MnBi2Te4 [#166] by rev-vdW-DF2 → length of lattice vector a 4.318 Å, unit cell dimension c 41.03 Å, mass density 7.394 g/cm³, average nearest-neighbor distance ⟨dNN⟩ 2.996 Å [measured: a = 4.314, c = 40.741 Å]
Ta3AlC2 MAX phase by r2SCAN meta-GGA → length of lattice vector a 3.089 Å, unit cell dimension c 19.22 Å, mass density 12.41 g/cm³, average nearest-neighbor distance ⟨dNN⟩ 2.304 Å, minimum first-shell distance around Al 2.851 Å, maximum first-shell bond length around aluminum 3.089 Å [measured: a = 3.09, c = 19.16 Å, density 12.2 g/cm³ (theoretical density from lattice parameters)]
high quartz (SiO2), P = 2.5 GPa by DFT (PBE) → length of lattice vector a 5.093 Å, unit cell dimension c 5.590 Å, mass density 2.383 g/cm³, average nearest-neighbor distance ⟨dNN⟩ 1.625 Å, minimum first-shell distance around O 1.625 Å, maximum first-shell bond length around oxygen 1.625 Å [measured: SiO2 (high quartz, P6222) at ambient pressure: a = 4.999, c = 5.457 Å, density 2.52 g/cm³ (theoretical density, high-temperature phase)]
Au2S [Pn-3m], at 6 GPa by DFT (PBEsol) → length of lattice vector a 5.163 Å, mass density 10.28 g/cm³, average nearest-neighbor distance ⟨dNN⟩ 2.236 Å, minimum first-shell distance around Au 2.236 Å, maximum first-shell bond length around gold 2.236 Å, relative volume change -6.200 % [measured: Au2S (Pn-3m) at ambient pressure: a = 5.021 Å (diffraction); Au2S (cubic, Pn-3m) at ambient pressure: density 11 g/cm³ (298 K)]
NiFe [#69], uniaxial strain ε = -2% along [100] by DFT (PBEsol) → length of lattice vector a 4.820 Å, b-axis lattice constant 7.133 Å, unit cell dimension c 9.975 Å, mass density 8.874 g/cm³, average nearest-neighbor distance ⟨dNN⟩ 2.411 Å, minimum first-shell distance around Fe 2.410 Å [measured: unstrained NiFe (tetrataenite, P4/mmm): density 8.275 g/cm³ (calculated from cell)]
Fe3Co2Pd2 [#160], uniaxial strain ε = -1.2% along [0001] by DFT-LDA → length of lattice vector a 2.586 Å, unit cell dimension c 42.34 Å, mass density 10.12 g/cm³, average nearest-neighbor distance ⟨dNN⟩ 2.445 Å, minimum first-shell distance around Fe 2.358 Å, maximum first-shell bond length around iron 2.603 Å
V6PtPd [#123] by DFT (PBE) → length of lattice vector a 4.159 Å, unit cell dimension c 6.434 Å, mass density 9.061 g/cm³, average nearest-neighbor distance ⟨dNN⟩ 2.628 Å, minimum first-shell distance around Pd 2.629 Å, maximum first-shell bond length around palladium 3.217 Å
YSc4GaN6 [#99] by DFT (PBEsol) → length of lattice vector a 3.189 Å, unit cell dimension c 13.68 Å, mass density 5.043 g/cm³, average nearest-neighbor distance ⟨dNN⟩ 2.156 Å, minimum first-shell distance around Ga 2.027 Å, maximum first-shell bond length around gallium 2.258 Å
ZnS [#186], -0.8% (0001) biaxial strain by DFT (PBEsol) → length of lattice vector a 3.756 Å, unit cell dimension c 43.53 Å, mass density 4.260 g/cm³, average nearest-neighbor distance ⟨dNN⟩ 2.309 Å, minimum first-shell distance around S 2.309 Å, maximum first-shell bond length around sulfur 2.319 Å [measured: unstrained ZnS (phase not stated): density 4.08 g/cm³ (CVD material)]
Pt3SSe5 [P3m1], +1% biaxial strain in the (0001) plane by PBE+D3(BJ) → length of lattice vector a 3.779 Å, unit cell dimension c 14.11 Å, mass density 9.633 g/cm³, average nearest-neighbor distance ⟨dNN⟩ 2.511 Å, minimum first-shell distance around Se 2.517 Å, maximum first-shell bond length around selenium 2.528 Å
tetragonal BiFeO3 by rev-vdW-DF2 → length of lattice vector a 3.715 Å, unit cell dimension c 4.749 Å, mass density 7.926 g/cm³, average nearest-neighbor distance ⟨dNN⟩ 1.995 Å, minimum first-shell distance around Fe 1.854 Å, maximum first-shell bond length around iron 1.969 Å [measured: BiFeO3 (R3c): density 8.39 g/cm³ (polycrystal, X-ray)]
ScTaO4 [#12] by DFT (PBEsol) → length of lattice vector a 12.88 Å, b-axis lattice constant 3.901 Å, unit cell dimension c 6.816 Å, mass density 5.885 g/cm³, average nearest-neighbor distance ⟨dNN⟩ 1.937 Å, β (conventional cell) 107.2 degrees
WMoN2 [#25], +2% (001) biaxial strain by DFT (PBE) → length of lattice vector a 2.927 Å, b-axis lattice constant 2.935 Å, unit cell dimension c 4.914 Å, mass density 12.11 g/cm³, average nearest-neighbor distance ⟨dNN⟩ 2.195 Å, minimum first-shell distance around N 2.163 Å
Pd3Au2CuSn2 [#25] by DFT (PBEsol) → length of lattice vector a 4.578 Å, b-axis lattice constant 5.839 Å, unit cell dimension c 4.864 Å, mass density 12.95 g/cm³, average nearest-neighbor distance ⟨dNN⟩ 2.792 Å
Si2GeSn [#25] by DFT (PBE) → length of lattice vector a 4.095 Å, b-axis lattice constant 4.122 Å, unit cell dimension c 5.859 Å, mass density 4.156 g/cm³, average nearest-neighbor distance ⟨dNN⟩ 2.474 Å, minimum first-shell distance around Ge 2.461 Å
V2Se8I [#97] by DFT (PBE) → length of lattice vector a 9.770 Å, unit cell dimension c 12.54 Å, mass density 4.775 g/cm³, average nearest-neighbor distance ⟨dNN⟩ 2.485 Å, minimum first-shell distance around Se 2.364 Å, maximum first-shell bond length around selenium 2.634 Å